How well do first-principles methods describe LaBS3 (Pna21)?

Band gap: calculated: r2SCAN 2.78 eV; r2SCAN+rVV10 2.74 eV; an optimally tuned hybrid with spin-orbit coupling 3.97 eV; HSE06 3.47 eV; PBE 2.12 eV; HSEsol 3.35 eV | measured: 2.9 eV (powder, diffuse reflectance)